cubic inverse perovskite Sr3SiO by MACE-MPA-0 (machine-learned potential) => volume 25.7 Å3/atom [expt.: Sr3SiO (Pnma): volume 25.54 Å³/atom (diffraction)]
post-perovskite magnesium metagermanate by mBJ => electron effective mass m* 0.37 m_0